Computed values

Experiment gives SrO (Fm-3m) a formation enthalpy of -592 kJ/mol (298 K). r²SCAN gives B1 strontia an E_f of -2.98 eV/atom.

HSE06+D3 predicts that trigonal Ce2O3 (cerium sesquioxide) in P-3m1, #164 (remark: in its own antiferromagnetic order) has a net magnetic moment μ of 0.00 Bohr magnetons per atom.

r²SCANh predicts that rhombohedral MnPSe3 (manganese phosphorus triselenide) in R-3, #148 has a volume of 24.8 A^3/atom.

Experiment gives Zn2Mo3O8 (P63mc) a volume of 11.03 Å³/atom (293 K, diffraction). BLYP gives Zn2Mo3O8 in P63mc a volume of 11.7 A^3/atom.

Experiment gives Zn2Zr (Fd-3m) a Debye temperature of 327 K (cubic Laves, MgCu2 type, calorimetric, low-temperature heat capacity). PBE+D3 gives MgCu2-type Zn2Zr a longitudinal elastic wave velocity of 5.25 km s⁻¹, a transverse sound velocity of 3.03 km s⁻¹ and a TD of 396 K.

PBE+D3 predicts that Co3S4 in Fd-3m (remark: D3 may have made this false) has a site-resolved spin magnetic moment of Co of 0.00 μB.

AM05 predicts that cubic perovskite potassium nickel trifluoride has a volume of 12.8 A^3/atom.

In the lab, In6S7 (P21/m) shows a band gap of 0.75 eV (intrinsic dark conductivity). r²SCAN gives monoclinic In6S7 (hexaindium heptasulfide) in P2_1/m, #11 a calculated VBM–CBM gap of 0.45 eV.

r²SCAN+rVV10 gives scandium aluminate perovskite an E_f of -3.64 eV/atom.

QSGW predicts that anosovite-type tantalum(V) nitride (r2SCAN-optimized structure) has a calculated minimum vertical gap between the valence and conduction bands of 2.91 eV.

LDA predicts that monoclinic ZrS3 (zirconium trisulfide) in P2_1/m, #11 (remark: the highest of several in any direction) has an ωLO(Γ) of 509 cm-1.

When ZnWO4 (P2/c) is measured, the highest zone-centre phonon is 906.9 cm⁻¹ (Raman scattering). revPBE+D3 gives sanmartinite (zinc tungstate) (remark: without LO-TO splitting) an ω_max(Γ) of 876 cm-1.

Measurements on LuVO4 (I41/amd) find a highest zone-centre phonon of 899 cm⁻¹ (Raman). r²SCAN+rVV10 predicts that zircon-type lutetium orthovanadate (remark: without LO-TO splitting) has an ω_max(Γ) of 929 cm-1.

In experiments on V3Ge (Pm-3n), the formation enthalpy is -141.2 kJ/mol, or -0.3659 eV/atom (cubic, 298 K). r²SCAN predicts that A15 V3Ge in Pm-3n, #223 has an E_f of -0.39 eV/atom.

In the lab, TiCu2Rb2S4 (P42/mcm) shows a volume of 22.95 Å³/atom (153 K, diffraction). PBE0 gives tetragonal TiCu2Rb2S4 in P4_2/mcm, #132 a volume of 23.6 A^3/atom.

PBE+D3 gives spinel CdFe2O4 in Fd-3m a volume of 11.9 A^3/atom.

When NiZr2 (I4/mcm) is measured, the C11 is 154.77 GPa (single crystal, 293 K), the C12 is 134 GPa (CuAl2 (C16) type) and the C13 is 85.7 GPa (single crystal, 293 K). When NiZr2 (I4/mcm) is measured, the Young's modulus is 76.82 GPa (polycrystal, film, nanoindentation). r²SCAN+D3 gives C16 NiZr2 a rigidity modulus μ of the isotropic aggregate of 18.5 GPa, an E (polycrystalline average) of 53.0 GPa, a Poisson's ratio (polycrystalline average) of 0.430, an elastic modulus C11 of 172 GPa, an elastic modulus C12 of 138 GPa and an elastic modulus C13 of 90.9 GPa.

Measurements on CrOCl (Pmmn) find a band gap of 2.8 eV (bulk). G0W0@r²SCAN+U predicts that CrOCl in Pmmn (on the r2SCAN+U+rVV10 structure) has a calculated minimum vertical gap between the valence and conduction bands of 3.56 eV.

When K4Ge(P2S6)2 (C2/c) is measured, the volume is 25.91 Å³/atom (293 K, diffraction). MS2 gives K4Ge(P2S6)2 in C2/c a volume of 27.2 A^3/atom.

Measurements on Rh3Ce (Pm-3m) find a volume of 16.28 Å³/atom (diffraction). GGA-PBE gives cubic Rh3Ce in Pm-3m, #221 a volume of 16.7 A^3/atom.

In the lab, Mn2BaSb2 (I4/mmm) shows a band gap of 0.41 eV (tetragonal ThCr2Si2-type, four-probe electrical resistivity). LAK gives tetragonal Mn2BaSb2 in I4/mmm, #139 a calculated minimum vertical gap between the valence and conduction bands of 0.85 eV.

r²SCAN+rVV10 predicts that Cr7C3 in Pnma (remark: in its own antiferromagnetic order) has a net magnetic moment μ of 0.00 Bohr magnetons per atom.

In experiments on BaMoO4 (I41/a), the optical gap is 4.3 eV (scheelite, powder, solid-state synthesis at 900 C, crystallite size 154 nm, UV-Vis absorption). r²SCAN+rVV10 gives scheelite-type barium molybdate a calculated minimum vertical gap between the valence and conduction bands of 4.49 eV.

As measured, CsSCN (Pnma) has a Debye temperature of 132 K (from elastic constants, from room-temperature ultrasonic elastic constants). r²SCAN+D4 gives orthorhombic CsSCN (cesium thiocyanate) in Pnma, #62 a longitudinal elastic wave velocity of 2.66 km s⁻¹, a transverse sound velocity of 1.33 km s⁻¹ and a TD of 146 K.